Computed values

Formula & Space group & System & Method & Volume [A^3/atom] & experiment \\
\hline
KHV$_{2}$O$_{6}$ & R3, rhombohedral & - & vdW-DF-C09 & 12 & - \\
SnNiRuSi & Pmn2$_{1}$, orthorhombic & - & PET-MAD-S 1.6 (machine-learned potential) & 16 & - \\
CaTiO2Se & P4/mmm & - & DFT-PBE & 16 & - \\
MoNiCuAl & Pmmm & +0.5% biaxial strain in the (001) plane & DFT-PBEsol & 13 & - \\
NbTaK$_{2}$O$_{6}$ & R3m, rhombohedral & +1.5% equibiaxial strain in (0001) & PW91 & 13 & - \\
Al$_{3}$P$_{2}$As & P3m1, trigonal & uniaxial [0001] strain of +0.5% & DFT-PBEsol & 21 & - \\
laffittite (HgAgAsS$_{3}$) & - & - & DFT-PBEsol & 21 & volume 21.86 Å³/atom (diffraction) \\
Ge5SiN8 & R-3m & -1% biaxial strain in the (10-10) plane & MACE-MPA-0 (machine-learned potential) & 10 & - \\